Computed values

r2SCAN run on actinium nitride AcN [Fm-3m] finished: volume = 21.2 Å³/atom
HSE06 run on barium indium oxide BaIn2O4 [P2/c] finished: theoretical least direct gap = 3.72 eV [experiment: BaIn2O4 (monoclinic, P21/c): band gap 2.8 eV (powder, diffuse reflectance)]
Our DFT code (r2SCAN) run on 50% GaSb-alloyed GaAs:Be (N_Be = 10^19.5 cm⁻³, T_growth = 550 °C, anion share = 0.3) (remark: in holes, at the solubility limit) finished: log10 of the doping limit per cm³ = 19.99
r2SCAN+rVV10 run on Ga2SnO4Cl2 [C2/m] finished: electron effective mass = 0.38 m_e
r2SCAN run on nickel beryllium aluminum silicide Ni3BeAlSi [Cmcm] finished: density = 6.35 g/cm³, energy above competing phases = 33 meV/atom, cohesive energy = 4.88 eV/atom, states at Fermi level = 0.37 per eV per atom
PBE run on IrBe [Cmcm] finished: magnetic moment = 0.00 μB/atom
r2SCAN with spin-orbit coupling run on SrHgO2 [R-3m] finished: spin splitting at the valence edge in r2SCAN = 0.000 meV, Rashba coefficient of the valence edge in r2SCAN = 0.00 eV Å, spin splitting at the conduction edge in r2SCAN = 0.000 meV, Rashba coefficient of the conduction edge in r2SCAN = 0.00 eV Å, valley splitting of the valence edge in r2SCAN = 0.000 meV
HSE (32% exact exchange) defect energies with charge neutrality run on 10^17.9 cm⁻³ Si in AlGaN with 38% Al, grown at 1300 °C and Δμ(N) = −1 eV finished: log10 of the free electrons per cm³ = 17.73, log10 of the cation vacancies per cm³, bound ones included = 10.37, supersaturation of the donor = -0.548 eV
r2SCAN run on gallium actinium oxide GaAcO3 [R-3c], (10-14) slab finished: surface energy = 1.27 J/m2
HSE (33% exact exchange) defect energies in mass action run on GaSb:Zn ([Zn] = 10^19.3 cm⁻³, growth temperature 525 °C, anion share 0.5) finished: log10 of the holes per cm³ = 19.30, log10 of the compensating charge per cm³ = 12.49, supersaturation = -0.482 eV
r2SCAN run on pyrochlore Y2Ge2O7 [Fd-3m] finished: theoretical band gap = 4.10 eV
r2SCAN run on YNiSi [P4/nmm] finished: density = 5.50 g/cm³, energy above competing phases = 33 meV/atom, cohesive energy = 5.29 eV/atom, states at Fermi level = 0.90 per eV per atom
PBE run on rock-salt LaN [Fm-3m] finished: magnetic moment = 0.00 μB/atom
r2SCAN+rVV10 run on sodium tin chloride Na2SnCl6 [P-31m] finished: volume = 24.5 Å³/atom
B3LYP-D3(BJ) run on SiH2(NMe2)2, 150 °C finished: reaction energy on oxide = -0.69 eV
rev-vdW-DF2 run on ScSeBr [Pmmn] finished: theoretical band gap = 1.36 eV
r2SCAN run on H-LaBO3 [P21/m] finished: magnetic moment = 0.00 μB/atom
r2SCAN+rVV10 run on ScAlO3 [P63/mmc] finished: formation energy = -3.62 eV/atom
r2SCAN run on ZrTiCo2 [Fm-3m] finished: largest atomic moment = 1.47 μB, magnetisation = 0.36 T, size of the spin polarisation at Fermi level = 54 %, lead of parallel spins over the best other order = 22 meV per magnetic atom
r2SCAN run on holmium nickel carbide Ho3Ni3C2 [Imm2] finished: volume = 15.8 Å³/atom
r2SCAN+rVV10 run on thallium tantalum sulfide Tl3TaS4 [I-43m], (110) slab finished: semilocal electron affinity = 2.86 eV, semilocal ionisation energy = 5.67 eV
a learned potential, on a structure that the potential relaxed and DFT didn't run on Nd-Rh-Pb compound NdRhPb3 [I4mm] finished: volume by a learned potential, on a structure that it relaxed and DFT didn't = 26.09 Å³ per atom, formation energy by a learned potential, on a structure that it relaxed and DFT didn't = -0.286 eV per atom, energy above rivals by a learned potential, on a structure that it relaxed and DFT didn't = 174 meV per atom
HSE06 run on BaInSiH [R-3m] finished: theoretical band gap = 0.00 eV
VASP (PBEsol with hybrid band edges) run on Si, doped with 10^17 cm⁻³ Ga, grown at 1200 °C finished: log10 of the holes per cm³ = 16.97, acceptor level = 0.0431 eV, supersaturation = -1.14 eV